Computed values

Within MACE-MPA-0 (machine-learned potential), Na2NbOsO6 (R-3) is found to have an atomic volume of 12.0 A^3/atom.
tetragonal NiFeMn₂ (No. 123) was studied in PBE+rVV10L, where its atomic volume equals 11.7 A^3/atom.
orthorhombic In₈SeSTe₆ (No. 35) (at 3 GPa) was studied in GGA-PBE, where its atomic volume equals 28.6 A^3/atom.
monoclinic NbTaSi₄ (No. 3) was studied in GGA-PBEsol, where its atomic volume equals 14.3 A^3/atom.
rhombohedral Al₃Ni₂Co₂ (No. 166) (+2.4% (0001) biaxial strain) was studied in PET-OMat-S (machine-learned potential), where its atomic volume equals 12.8 A^3/atom.
Within LDA+U, rhombohedral NbYC₂ (No. 166) is found to have an atomic volume of 12.7 A^3/atom.
trigonal CdHfCs₂Br₆ (No. 164) was studied in RPBE, where its atomic volume equals 38.2 A^3/atom.
Within GGA-PBEsol, trigonal AlGa₃In₂Sb₆ (No. 156) (+1% (0001) biaxial strain) is found to have an atomic volume of 31.1 A^3/atom.
Within SevenNet-0 (machine-learned potential), tetragonal Ca₄CI₄ (No. 139) (at 3 GPa) is found to have an atomic volume of 27.7 A^3/atom.
Within GGA-PBE, rhombohedral GaBAs₂ (No. 160) is found to have an atomic volume of 18.8 A^3/atom.
cubic cesium lead fluoride was studied in LAK, where its atomic volume equals 22.9 A^3/atom. When CsPbF3 (Pm-3m) is measured, the volume is 22.12 Å³/atom (diffraction).
Within PET-OMAD-S (machine-learned potential), Tl2InSbS4 (P-42c) is found to have an atomic volume of 26.9 A^3/atom.
NaCl-type terbium nitride (uniaxially strained by -0.8% along [111]) was studied in GGA-PBE, where its atomic volume equals 14.7 A^3/atom. When unstrained TbN (Fm-3m) is measured, the volume is 15.01 Å³/atom (diffraction).
In2BAlSbAs3 (Cm) was studied in MACE-MPA-0 (machine-learned potential), where its atomic volume equals 25.4 A^3/atom.
monoclinic Ge₆SeTe₅ (No. 8) (+1% (001) biaxial strain) was studied in SCAN, where its atomic volume equals 26.5 A^3/atom.
tetragonal Ti₄ZrN₅ (No. 87) (+2% (001) biaxial strain) was studied in MACE-MPA-0 (machine-learned potential), where its atomic volume equals 10.5 A^3/atom.
face-centered cubic platinum was studied in rSCAN, where its atomic volume equals 15.3 A^3/atom. Experimentally, it has a volume of 15.09 Å³/atom (diffraction).
Within LDA, monoclinic Sn₂C₃Si₃ (No. 8) is found to have an atomic volume of 14.7 A^3/atom.
Within SevenNet-0 (machine-learned potential), cubic SnCrSr₂O₆ (No. 225) is found to have an atomic volume of 12.8 A^3/atom.
Within GGA-PBE, orthorhombic PtRu₃ (No. 44) is found to have an atomic volume of 14.3 A^3/atom.
Ge2Ga2O5 (P-3m1) was studied in rVV10, where its atomic volume equals 12.2 A^3/atom.
Within GGA-PBEsol, wurtzite zinc oxide (at 10 GPa) is found to have an atomic volume of 11.1 A^3/atom. Experimentally, ZnO (P63mc) at ambient pressure has a volume of 11.80 Å³/atom (diffraction).
Within MACE-MPA-0 (machine-learned potential), rhombohedral AlLuGa₂O₆ (No. 146) is found to have an atomic volume of 10.4 A^3/atom.
zinc-blende GaAs (F-43m) (+1% biaxial strain in the (110) plane) was studied in MACE-MPA-0 (machine-learned potential), where its atomic volume equals 24.0 A^3/atom. Experiment gives unstrained GaAs (F-43m) a volume of 22.59 Å³/atom (diffraction).